Calculated properties

| formula | symmetry | case | functional | result | experiment |
|---|---|---|---|---|---|
| Mg2CaAs2 | No. 164 | - | WC | effective mass of electrons 0.37 m_e | - |
| B2 AuY | No. 221 | - | GGA-PBEsol | bulk modulus B_0 96 GPa | - |
| Zn2STe | No. 115 | - | Stillinger-Weber (force field) | average volume per atom 24 A^3/atom | - |
| α-GeTe | - | biaxial ε_∥ = +2%, (0001) plane | GGA-PBE | m_h* (harmonic average over directions) 0.243 m_e; strain energy per atom 5.985 meV atom⁻¹; mean in-plane stress (negative in compression) 1.649 GPa | GeTe (R3m): hole mass = 0.3 m_e (2e+20 carriers per cm³, density-of-states) |
| T2-Al2MgC2 | - | - | GGA-PBEsol | cell length a 3.375 Å; c-axis lattice parameter 5.773 Å; mass density 2.983 g cm⁻³; ⟨d_NN⟩ 2.101 Å | a = 3.377 Å |
| TiMo3 | P2/m | - | GGA-PBEsol | average volume per atom 15 A^3/atom | - |
| AlTi | No. 141 | - | PET-OMAD-S (machine-learned potential) | isotropic shear modulus μ (Hill approximation) 42.73 GPa; Young's modulus (Voigt–Reuss–Hill average) 112.9 GPa; elastic stiffness coefficient c11 140.4 GPa; elastic stiffness coefficient c12 130.2 GPa; elastic stiffness coefficient c13 55.60 GPa; elastic stiffness coefficient c33 183.0 GPa | AlTi (P4/mmm): shear modulus = 61.6 GPa (single crystal, unrelaxed, resolved on {111}<11-2> slip system, from measured elastic constants), Young's modulus = 176 GPa (polycrystal, 298 K, stoichiometric binary) |
| rocksalt ScSb | - | under an applied pressure of 6 GPa | GGA-PBEsol | DOS near E_F (about ±0.2 eV) 0.182 states/eV per atom; mean Fermi velocity ⟨v_F⟩ 7.338 10⁵ m/s; ħω_p (directional average) 3.340 eV; direction-averaged resistivity scaling figure of merit (ρ_0λ) 32.70 10⁻¹⁶ Ω m² | - |
| cubic CdF2 | - | - | HSE06@PBE | calculated direct band gap 5.652 eV | smallest direct gap = 8.4 eV |
| TiVC2 | P4/mmm | - | PET-OMAD-S (machine-learned potential) | elastic stiffness coefficient c44 141.2 GPa; Hill-averaged Poisson ratio 0.225; longitudinal acoustic velocity (polycrystalline average) 9.355 km/s; polycrystalline shear wave velocity 5.576 km/s; θ_D from elastic constants 875.0 K | - |
| Al2W3Ti3 | No. 155 | - | EAM (force field) | elastic stiffness coefficient c44 86.65 GPa; Hill-averaged Poisson ratio 0.344; longitudinal acoustic velocity (polycrystalline average) 5.418 km/s; polycrystalline shear wave velocity 2.639 km/s; θ_D from elastic constants 340.8 K | - |
| wurtzite CdTe | - | - | LDA | calculated direct band gap 0.519 eV | CdTe (wurtzite, P63mc): band gap = 1.53 eV (nanostructure, micro-photoluminescence) |
| NaCl-type BaTe | - | +1.5% [110] uniaxial strain | GGA-PBEsol | average volume per atom 42 A^3/atom | unstrained BaTe (Fm-3m): volume = 42.62 Å³/atom (diffraction) |
| MoTaN2 | No. 187 | - | GGA-PBEsol | DOS near E_F (about ±0.2 eV) 0.438 states/eV per atom; mean Fermi velocity ⟨v_F⟩ 4.963 10⁵ m/s; isotropic shear modulus μ (Hill approximation) 197.7 GPa; Young's modulus (Voigt–Reuss–Hill average) 502.5 GPa; elastic stiffness coefficient c11 635.1 GPa; elastic stiffness coefficient c12 190.9 GPa | - |
| Hf2TaC2N | P3m1 | - | GGA-PBE | DOS near E_F (about ±0.2 eV) 0.269 states/eV per atom | - |
| TiZr2N | No. 194 | - | LDA | DOS near E_F (about ±0.2 eV) 0.954 states/eV per atom | - |
| wurtzite GaN | P63mc | at 4 GPa | GFN1-xTB (tight binding) | average volume per atom 12 A^3/atom | GaN (P63mc) at ambient pressure: volume = 11.52 Å³/atom (diffraction) |
| NbAs | No. 109 | under an applied pressure of 2.5 GPa | GGA-PBEsol | average volume per atom 17 A^3/atom | NbAs (I41md) at ambient pressure: volume = 17.39 Å³/atom (diffraction) |
| Cu2NbTi | No. 187 | - | SevenNet-0 (machine-learned potential) | ΔE_f 0.1 eV/atom | - |
| hcp Re | P63/mmc | - | GGA-PBEsol | electrical resistivity at 300 K 13 uOhm cm | resistivity = 18.9 μΩ cm (hcp, 295 K) |
| NiSi3P4 | No. 121 | biaxial ε_∥ = -4.5%, (001) plane | GGA-PBEsol | lowest Γ-point phonon frequency excluding acoustic modes (imaginary reported as negative) 122.5 cm^-1 | - |
| hexagonal CdH2O2 | - | - | GGA-PBE | calculated band gap 1.7 eV | CdH2O2 (P-3m1): band gap = 4.45 eV (nanostructure, 40 nm, optical absorption) |
| alpha-Zr | - | - | EAM (force field) | average volume per atom 23 A^3/atom | volume = 23.28 Å³/atom (diffraction) |
| Al2AsP | P-4m2 | - | LDA | average volume per atom 21 A^3/atom | - |